Calculated properties

Calculations on CdZnSi2SbP3 (P1) with GLLB-SC yield a calculated smallest direct gap of 1.732 eV.
Calculations on Mn2Co3Tl (Cmmm, No. 65) (in the unit cell of Mn2Co3Al) with HISS yield a calculated energy band gap of 0.0 eV.
With BLYP, we obtain for BaSrCa2Sb2O (I4mm, No. 107) a lowest zone-centre optic mode frequency (negative when imaginary) of 61.29 1/cm.
Calculations on V6Mo3ZnSn2 (Immm) with MACE-MPA-0 (machine-learned potential) yield a volume of 15 Å3/atom.
With SCAN, we obtain for LaNi2P2 (I4/mmm) a DOS near E_F (about ±0.2 eV) of 0.395 states/eV per atom.
With PBE0-1/3, we obtain for SrSnSeO6 (P312, No. 149) (in the unit cell of SrSnTeO6) a lowest zone-centre optic mode frequency (negative when imaginary) of 107.4 1/cm.
With DFT (PBEsol), we obtain for ZrTiZn (I4mm, No. 107) (in the unit cell of ZrTiAg) a DOS near E_F (about ±0.2 eV) of 1.299 states/eV per atom and an avg. Fermi velocity v_F of 2.347 10⁵ m/s.
With hybrid DFT (HSE06), we obtain for GaSbNAs (Pmn21) (remark: without LO-TO splitting) a highest Γ-point phonon frequency of 552 1/cm.
Calculations on Ta2Pt (I4/mcm, No. 140) with PET-OMat-S (machine-learned potential) (remark: without LO-TO splitting) yield a highest Γ-point phonon frequency of 263 1/cm.
With DFT (PBEsol), we obtain for In2Ga2BAs5 (I-4m2, No. 119) (+1.5% uniaxial deformation along [110]) (remark: without LO-TO splitting) a highest Γ-point phonon frequency of 510 1/cm.
Calculations on NaAuTe (F-43m, No. 216) with mBEEF yield a formation enthalpy of -0.6 eV/atom.
Calculations on Pt8NiPd (P4/m, No. 83) ((001) in-plane biaxial strain of +0.8%) with DFT (r2SCAN) (remark: doubtful: the run may have ended in a false, metastable or unconverged electronic or spin state) yield a lowest zone-centre optic mode frequency (negative when imaginary) of -209.7 1/cm.
Calculations on yttrium orthoaluminate (YAlO3) (R-3c, No. 167) (+2.4% biaxial (0001) strain at constant perpendicular cell length) with hybrid DFT (HSE06) yield a calculated energy band gap of 6.5 eV.
Calculations on ZnMg3SeTe2S (Pm, No. 6) with DFT (PBEsol) yield an isotropic aggregate V_P of 4.183 km/s, a transverse sound velocity v_t of the polycrystalline aggregate of 2.039 km/s and a Debye temperature derived from elastic moduli of 226.5 K.
Calculations on MgTe (F-43m) (-2.4% uniaxial strain along [001]) with mTASK yield a calculated energy band gap of 4.7 eV. In the lab, unstrained MgTe (F-43m) shows a band gap of 3.5 eV (quoted in the Experimental column of Table 1).
With DFT (PBEsol), we obtain for CdGaSbSe (R3m, No. 160) (-3% biaxial (0001) strain at constant perpendicular cell length) a strain energy of 23.94 meV per atom and an average in-plane stress (tensile positive) of -4.254 GPa.
Calculations on HfPdGe2 (P4/mmm, No. 123) with N12 yield a lowest zone-centre optic mode frequency (negative when imaginary) of 75.57 1/cm.
With HSE12s+SOC, we obtain for HfCoZn (Cmcm, No. 63) (+1.5% uniaxial deformation along [100]) a DOS near E_F (about ±0.2 eV) of 0.468 states/eV per atom.
With PET-OMat-S (machine-learned potential), we obtain for RbPbSbCl6 (P312, No. 149) a compression modulus of 11 GPa.
With DFT (PBEsol), we obtain for TiSi4C5 (R3m) (remark: doubtful) a lattice thermal conductivity in the c direction at 300 K of 35.24 W/(m·K).
Calculations on ZnO (F-43m) (+2.4% uniaxial strain along [001]) with PBEsol0 yield a lowest zone-centre optic mode frequency (negative when imaginary) of 398.5 1/cm.
With hybrid DFT (HSE06), we obtain for Zn4SSe3 (P3m1) (at 1.5 GPa) a volume of 22 Å3/atom.
Calculations on GaAl4P4N (P1, No. 1) with r²SCAN+D3(BJ) (remark: doubtful: it includes the strain energy of another functional's geometry) yield a formation enthalpy of -0.7 eV/atom.
Calculations on BeCd2ZnTe4 (R3m) with DFT (r2SCAN) yield an effective mass of electrons of 0.13 mₑ.
Calculations on K2CoF2Br2 (C2/m) (+2% biaxial strain in the (001) plane) with TPSSh yield a calculated energy band gap of 3.2 eV.
With MS-B86bl, we obtain for Nb2NiAl3 (R-3m, No. 166) a DOS near E_F (about ±0.2 eV) of 0.595 states/eV per atom.
With DFT (PBEsol), we obtain for Sr2Sc3InO8 (Cm, No. 8) a G_H of 76.51 GPa, a VRH Young's modulus of 196.1 GPa, a max. Γ phonon freq. (computed cell) of 648.7 1/cm, a ΔH_mix relative to SrSc2O4 (Cmcm) and SrIn2O4 (Cmcm) of 9.712 meV per atom, a Poisson's ratio (Hill) of 0.281 and an isotropic aggregate V_P of 6.952 km/s.
With MACE-MPA-0 (machine-learned potential), we obtain for CaBi2HfO6 (R3) (-1.2% biaxial strain in the (0001) plane) a volume of 15 Å3/atom.
With MACE-MPA-0 (machine-learned potential), we obtain for MoIr5 (Cmmm, No. 65) (in the unit cell of CrIr5) a lowest zone-centre optic mode frequency (negative when imaginary) of 111.2 1/cm.
With hybrid DFT (HSE06), we obtain for Zr2MoAu (Fm-3m, No. 225) ((001) in-plane biaxial strain of +2%) a volume of 19 Å3/atom.
With r²SCAN+D3(BJ), we obtain for LiSe8 (C2/m, No. 12) a DOS near E_F (about ±0.4 eV) of 0.263 states/eV per atom.
With DFT (r2SCAN), we obtain for CaMgGa3 (I-4m2, No. 119) (remark: without LO-TO splitting) a highest Γ-point phonon frequency of 265 1/cm.